The (100) facet of tetragonal ZrO<sub>2</sub> (9.0 Å slab) was studied in DFT-LDA, where its ionization energy equals 5.47 eV.
Within DFT (PBEsol), the (110) facet of anatase TiO<sub>2</sub> (4.0 Å slab) is found to have an ionization energy of 6.01 eV. In the lab, TiO2 (anatase, I41/amd) shows an ionisation energy of 7.3 eV (valence band maximum relative to vacuum).
Within DFT (PBE), an atomically thin sheet of SnPtSe<sub>4</sub> (tin platinum selenide) is found to have an ionization energy of 5.42 eV.
The (11-20) facet of ordered Mg<sub>0.2</sub>Zn<sub>0.8</sub>Te in R3m (6.6 Å slab) was studied in DFT (PBE), where its ionization energy equals 5.33 eV.
Within DFT (PBE), a slab model of the (010) surface of AlBN<sub>2</sub> (~10 Å thick, indexed on the ordered crystal's axes, outermost Al replaced by Sc) is found to have an ionization energy of 3.44 eV.
Within DFT-LDA, the (111) facet of cuprite-type Ag<sub>2</sub>O (8.1 Å slab) is found to have an ionization energy of 5.48 eV.
Within DFT (PBE), the (11-20) facet of wurtzite InN in P6<sub>3</sub>mc (3.5 Å slab) is found to have an ionization energy of 5.58 eV.
Within HSE06@PBE, the (110) facet of Na<sub>4</sub>H<sub>3</sub>F in P4/mmm (12.0 Å slab) is found to have an ionization energy of 5.10 eV.
Within HSE06 hybrid DFT, the (100) facet of anti-Ruddlesden–Popper Ca<sub>4</sub>As<sub>2</sub>O (4.5 Å slab) is found to have an ionization energy of 3.41 eV.
A sheet of SbGaSe2Te in Cm (1 layer) was studied in PBE+D3(BJ) (remark: doubtful), where its ionization energy equals 4.74 eV.
Within DFT-LDA, the (11-20) facet of In<sub>3</sub>Ga<sub>2</sub>P<sub>2</sub>As<sub>3</sub> in R3m (8.2 Å slab) is found to have an ionization energy of 5.17 eV.
Within PBE+D3(BJ), the (110) facet of RbKBrI in P4/mmm (3.5 Å slab) is found to have an ionization energy of 5.63 eV.
The (001) facet of SnS<sub>2</sub> (tin sulfide) in Fd-3m (7.9 Å slab) was studied in HSE06@PBE, where its ionization energy equals 6.61 eV. In the lab, SnS2 (2H polytype, hexagonal layered, P-3m1) shows an ionisation energy of 6.44 eV (single crystal, (001) face, 300 K, XPS valence band and secondary electron cut-off).
The (100) surface of HfO2 in P42/nmc (5.4 Å film) was studied in HSE06@PBE, where its ionization energy equals 6.01 eV.
An atomically thin sheet of tetragonal LaOBiS<sub>2</sub> (2 monolayers) was studied in r2SCAN meta-GGA, where its ionization energy equals 5.29 eV.
Within HSE06@PBE, the (001) facet of BaMoS<sub>4</sub> (barium molybdenum sulfide) in I4<sub>1</sub>/a (8.1 Å slab) is found to have an ionization energy of 6.37 eV.